Calculated properties

crystal	space group	system	lab value	theory	volume [Å³/atom]
Zr3Mo3GaSn	R3, no. 146	-	-	PBEsol	17.9
InGaO3	P6_3/mmc, no. 194	(0001)-plane biaxial strain: +0.8%	unstrained InGaO3 (P63/mmc): volume 11.42 Å³/atom (diffraction)	r²SCAN	11.6
BaFe2As2	I4/mmm	at 20 GPa	BaFe2As2 (Fmmm) at ambient pressure: volume 20.28 Å³/atom (100 K, diffraction)	PET-OMat-S (machine-learned potential)	16.4
PtNi2CoAl2	P4mm, no. 99	-	-	PBE	12.4